orthorhombic MgSiN₂ (Pna2₁, no. 33), neutral nitrogen-site vacancy (site 1 of 2), 32 atoms per supercell, pure elements as reference / LDA (remark: doubtful: it includes the strain energy of another functional's geometry) / formation energy: 6.37 eV
LaPO4 (I41/amd) / GGA-PBEsol / highest zone-centre vibration of the computed cell: 998.4 cm⁻¹
cubic LuAg (Pm3̄m, no. 221), silver-site nickel, substitution level 1/16 / GGA-PBE / density of states within about 0.4 eV of the Fermi level: 0.597 states/eV per atom
ZrNbN2 (P-6m2), (11-20) surface, 6.1 Å film / GGA-PBE / work function: 3.74 eV
trigonal ordered W₀.₅Mo₀.₅N (P3m1, no. 156) / GGA-PBEsol / lattice constant a: 2.904 Å / lattice constant c: 6.310 Å / density: 11.09 g/cm³ / mean distance to the nearest neighbour: 1.978 Å / shortest distance between two atoms: 1.968 Å
α-CuInSe₂ / LDA (remark: doubtful) / elastic constant C44: 34.01 GPa / Poisson's ratio (Hill average): 0.343 / longitudinal speed of sound in a polycrystal: 4.120 km/s / transverse speed of sound in a polycrystal: 2.013 km/s / elastic Debye temperature: 234.6 K; vs measured: Poisson's ratio 0.35 (polycrystal, 295 K, from pulse-echo speeds of sound), longitudinal speed of sound 3.77 km/s (diamond-like, literature experiment), transverse speed of sound 2.1 km/s (diamond-like, literature experiment), Debye temperature 218 K (chalcopyrite)
Zn3SeTe2 (P3m1) / r²SCAN / electron effective mass: 0.13 electron masses
trigonal VMoN₂ (P3̄m1, no. 164), (101̄0) surface, 7.3 Å slab / LDA / work function: 4.55 eV
hexagonal Ti₃MnO₈ (P6₃mc, no. 186), neutral oxygen-site vacancy (site 2 of 4), 24 atoms/cell / GGA-PBE / mean outward shift of the defect site's first shell of neighbours: 0.152 Å / largest shift of a host atom: 0.251 Å
monoclinic CuCrBr₄ (P2/m, no. 10) / r²SCAN+rVV10 / formation energy: -0.98 eV per atom
hexagonal close-packed Y, (101̄1) surface, 13.6 Å slab / GGA-PBE / density of states within about 0.2 eV of the Fermi level: 2.133 states/eV per atom
InGaSeTe, neutral In vacancy in a sheet, 36-atom cell, from the pure elements / GGA-PBEsol / formation energy: 1.98 eV
GeSi3 (Pmn21), (100) surface, 3.9 Å film, hydrogen-capped / LDA / electron affinity: 2.85 eV
trigonal CoPt₃Cu₂ (P3m1, no. 156), platinum-site iridium (next to 3 Co and 9 Pt), 8.33% Ir doping / optB88-vdW / density of states within about 0.4 eV of the Fermi level: 0.774 states/eV per atom / spin polarisation near the Fermi level: -28.91 % / net spin moment of the cell: 8.435 μB / largest spin moment on one atom: 1.808 μB
IrO2 (P42/mnm), F substituting for O, 1 in 16 / GGA-PBE / substitution energy: 0.32 eV
IrCuAl2 (Cmme), (110) surface, 4.3 Å film / GGA-PBE / surface energy: 1.58 J/m²